Calculated properties

When spinel Rh2MgO4 is calculated with DFT-PBEsol, the theoretical smallest direct gap is 1.048 eV.
We ran Tersoff (force field) on zinc-blende carborundum (uniaxial [001] strain of -1%) and found that its volume is 10.3 Å³ per atom. Experiment gives unstrained SiC (F-43m) a volume of 10.35 Å³/atom (diffraction).